Formula & Space group & Case & Method & Remark & Result & measured \\
\hline
MnPdCoPt5 & Pmm2 & - & PET-OMat-S (machine-learned potential) & - & incompressibility 176 GPa & - \\
BaLiAs & P-6m2 & +1.2% biaxial strain in the (0001) plane & PBE & - & strain energy per atom 2.049 meV atom⁻¹; mean in-plane stress (negative in compression) 1.024 GPa & - \\
iron distannide & Fmmm & +1% uniaxial strain along [001] & PBE & - & cell volume per atom 19.2 Å3/atom & unstrained FeSn2 (I4/mcm): volume = 18.92 Å³/atom (295 K, diffraction) \\
Ge2CSe6 & C222 & - & MACE-MPA-0 (machine-learned potential) & doubtful: it relaxed to a cell whose proportions differ from the given one's by over 8% & cell volume per atom 32.9 Å3/atom & - \\